First-principles data

BCo2 in I4/mcm, under uniaxial strain of -0.5% in the [110] direction / DFT-PBEsol / density of states within about 0.2 eV of the Fermi level: 1.034 states/eV per atom / spin polarisation near the Fermi level: -48.99 % / largest spin moment on one atom: 0.960 μB / energy relative to the unstrained cell: 0.170 meV/atom / uniaxial stress, positive in tension: -1.593 GPa [expt.: unstrained BCo2 (tetragonal CuAl2-type, I4/mcm): ordered moment 0.8 μB (for Co)]